compound; space group; case; measured; functional; remark; result
monoclinic hafnium zirconium nitride (Hf3Zr2N4); C2/m; at 7.5 GPa; -; DFT-PBEsol; -; volume 12.4 Å³/atom
NaLaRuH6; F-43m; -; -; SCAN+rVV10; -; calculated smallest direct gap 2.969 eV
monoclinic SnF4 (tin tetrafluoride); C2/c; at 3 GPa; SnF4 (I4/mmm) at ambient pressure: volume 13.01 Å³/atom (diffraction); rVV10; -; volume 11.3 Å³/atom
trigonal Ca2TeF2; P-3m1; -; -; vdW-DF2; -; calculated smallest direct gap 1.370 eV
tetragonal zinc manganese antimonide (Zn5Mn2Sb); I4mm; -; -; DFT-PBEsol; not the ground state; net magnetic moment 0.01 μB/atom
monoclinic Y2Mn2CSi2; C2/m; spins ferromagnetic; -; DFT (r2SCAN); doubtful: it includes the strain energy of another functional's geometry; formation energy -0.62 eV/atom
1T-palladium diselenide; -; +2.4% uniaxial strain along [0001]; unstrained PdSe2 (Pbca): volume 21.20 Å³/atom (diffraction); HSE12s; -; volume 20.5 Å³/atom
AuNi2In2; I4mm; -; -; DFT (r2SCAN); -; formation energy 0.06 eV/atom